| Crystal | Space group | System | measured | Functional | Remark | Result |
|---|---|---|---|---|---|---|
| LiAu3Al4Ge | Imm2 | wavelength: 633, thickness: 10 | - | PBEsol, from the optical spectrum | - | free-carrier plasma energy 6.05 eV |
| BiGaO3 | Pc | - | - | r2SCAN meta-GGA | without LO-TO splitting | highest-frequency Γ mode without LO–TO splitting 821 1/cm |
| Li4HgP2 | R-3m | - | - | r²SCAN+rVV10 | - | volume per atom 18.8 Å3/atom |
| Mg2C | Fm-3m | - | density = 2.503 g/cm³ (cubic) | r2SCAN meta-GGA | - | theoretical density 2.53 g/cm^3; energy relative to the most stable decomposition products 161 meV/atom; cohesive energy 3.52 eV atom⁻¹ |
| ScB | R-3m | - | - | isotropic Eliashberg theory in PBEsol | - | superconducting Tc within the isotropic approximation to Eliashberg theory 0.0 K |
| Sr6In4Pb | P4/mmm | - | - | r2SCAN meta-GGA | - | theoretical density 4.96 g/cm^3; cohesive energy 2.66 eV atom⁻¹; DOS at EF 0.524 per eV per atom |
| CsNaB2Se6 | P1 | - | - | r²SCAN+rVV10 | - | net magnetic moment μ 0.00 Bohr magnetons per atom |
| Cu3Ge4Te2I7 | P3m1 | - | - | a calculation of effective masses (r²SCAN on HSE06+D3's structure, without spin-orbit coupling) | or more | maximum directional electron effective mass 50 m0; mh* along the heaviest direction 50 m0 |
| Nowotny–Juza LiCdP | - | - | - | HSE06 hybrid DFT | without LO-TO splitting | highest-frequency Γ mode without LO–TO splitting 288 1/cm |
| MgTa2O6 | P-31m | - | MgTa2O6 (P42/mnm): optical gap = 4.28 eV (at an unstated temperature, from the absorption edge in transmission, on a single crystal) | PBE0 | - | theoretical direct gap Eg^dir 6.28 eV; theoretical SOC-corrected band gap 6.04 eV; theoretical density 7.59 g/cm^3 |
| AgCuS | Cmme | - | AgCuS (Pmc21): volume = 17.63 Å³/atom (120 K, diffraction) | r2SCAN meta-GGA | - | volume per atom 20.3 Å3/atom |
| K3BN2 | Pnnm | - | - | HSE06 hybrid DFT | - | theoretical band gap 2.98 eV |